First-principles data

When Cd2 Se3 Te1 Zn2 in Cm, #8 is calculated with r²SCAN, the lattice parameter a is 14.13 angstrom, the unit-cell parameter b is 4.249 angstrom, the c-axis lattice parameter is 7.346 angstrom, the ρ is 5.506 g/cm3, the ⟨dNN⟩ is 2.524 angstrom and the interaxial angle β in the conventional cell is 100.1 °.
When As4O7 in P-1 is calculated with r2SCAN+D3(BJ), the lattice parameter a is 6.501 angstrom, the unit-cell parameter b is 6.815 angstrom, the c-axis lattice parameter is 6.991 angstrom, the ρ is 4.806 g/cm3 and the ⟨dNN⟩ is 1.797 angstrom.
We ran HSE on MgBi4O8 in P-1 (+1% biaxial strain in the (001) plane) and found that its lattice parameter a is 6.335 angstrom, its unit-cell parameter b is 6.310 angstrom, its c-axis lattice parameter is 6.461 angstrom, its ρ is 8.163 g/cm3, its ⟨dNN⟩ is 2.142 angstrom and its shortest bond length from O to its first coordination sphere is 2.081 angstrom.
We ran r2SCAN+D3(BJ) on Mo3 S4 Te4 Ti1 in P3m1, #156 (-0.5% strain applied along the [11-20] axis) and found that its lattice parameter a is 3.382 angstrom, its c-axis lattice parameter is 26.39 angstrom, its ρ is 6.211 g/cm3, its ⟨dNN⟩ is 2.543 angstrom, its shortest bond length from S to its first coordination sphere is 2.369 angstrom and its longest S bond length in the first coordination shell is 2.461 angstrom.
We ran r²SCAN on Hf1 Nb1 Sn1 Ti1 in P4mm, #99 and found that its lattice parameter a is 3.515 angstrom, its c-axis lattice parameter is 6.317 angstrom, its ρ is 9.320 g/cm3 and its ⟨dNN⟩ is 2.904 angstrom.
When As1 Ga4 P3 in P3m1, #156 is calculated with r²SCAN, the lattice parameter a is 3.880 angstrom, the c-axis lattice parameter is 12.80 angstrom, the ρ is 4.447 g/cm3 and the ⟨dNN⟩ is 2.375 angstrom.
When θ-Al2Cu is calculated with r²SCAN, the lattice parameter a is 5.987 angstrom, the c-axis lattice parameter is 4.813 angstrom, the ρ is 4.524 g/cm3, the ⟨dNN⟩ is 2.504 angstrom and the minimum pair distance r_min around Cu sites is 2.407 angstrom. When it is measured, a = 6.063, c = 4.872 Å (CuAl2 type (tI12)) and the density is 4.35 g/cm³.
When HfZrSe2Te2 in C2/m is calculated with r2SCAN+D3(BJ), the lattice parameter a is 14.63 angstrom, the unit-cell parameter b is 3.872 angstrom, the c-axis lattice parameter is 6.695 angstrom, the ρ is 6.614 g/cm3, the ⟨dNN⟩ is 2.742 angstrom and the interaxial angle β in the conventional cell is 115.3 °.
We ran r²SCAN on Sc2SiS in R-3m and found that its lattice parameter a is 3.747 angstrom, its c-axis lattice parameter is 18.95 angstrom, its ρ is 3.244 g/cm3 and its ⟨dNN⟩ is 2.677 angstrom.
When As1 Ga1 In1 N1 in R3m, #160 ((0001) biaxial strain, ε = -2%) is calculated with r²SCAN, the lattice parameter a is 3.664 angstrom, the c-axis lattice parameter is 38.23 angstrom, the ρ is 6.130 g/cm3, the ⟨dNN⟩ is 2.183 angstrom, the shortest bond length from In to its first coordination sphere is 2.146 angstrom and the longest In bond length in the first coordination shell is 2.207 angstrom.
When Cs1 Rb3 S2 in P-4m2, #115 is calculated with HSE, the lattice parameter a is 5.578 angstrom, the c-axis lattice parameter is 7.890 angstrom, the ρ is 3.067 g/cm3 and the ⟨dNN⟩ is 3.406 angstrom.
When wolframite-type GaTaO4 in P2/c (+1% uniaxial strain along [100]) is calculated with r²SCAN, the lattice parameter a is 4.640 angstrom, the unit-cell parameter b is 5.552 angstrom, the c-axis lattice parameter is 4.950 angstrom, the ρ is 8.194 g/cm3, the ⟨dNN⟩ is 1.928 angstrom and the shortest bond length from Ga to its first coordination sphere is 1.955 angstrom. In experiments on GaTaO4 (P2/c), a = 4.594, b = 5.572, c = 4.968 Å (powder XRD, on the paper's own axes).
We ran r²SCAN on Na2CdI4 in Cmmm and found that its lattice parameter a is 9.179 angstrom, its unit-cell parameter b is 12.78 angstrom, its c-axis lattice parameter is 4.412 angstrom, its ρ is 4.273 g/cm3, its ⟨dNN⟩ is 3.078 angstrom and its mean nearest-neighbour (NN) distance of sodium for a coordination number of 6 is 3.192 angstrom.
We ran GGA-PBEsol on Na2 S1 Sn1 Te3 Zn1 in Cm, #8 and found that its lattice parameter a is 8.285 angstrom, its unit-cell parameter b is 8.662 angstrom, its c-axis lattice parameter is 8.218 angstrom, its ρ is 4.158 g/cm3, its ⟨dNN⟩ is 2.567 angstrom and its interaxial angle β in the conventional cell is 119.1 °.
When Ba2 Li2 S5 Zr1 in C2/m, #12 ((001) biaxial strain, ε = +0.5%) is calculated with r²SCAN, the lattice parameter a is 13.72 angstrom, the unit-cell parameter b is 4.048 angstrom, the c-axis lattice parameter is 9.673 angstrom, the ρ is 3.798 g/cm3, the ⟨dNN⟩ is 2.552 angstrom and the shortest bond length from Zr to its first coordination sphere is 2.534 angstrom.
When Ba2 O6 Pt1 Zr1 in Fm-3m, #225 is calculated with r²SCAN, the lattice parameter a is 8.211 angstrom, the ρ is 7.883 g/cm3 and the ⟨dNN⟩ is 2.205 angstrom.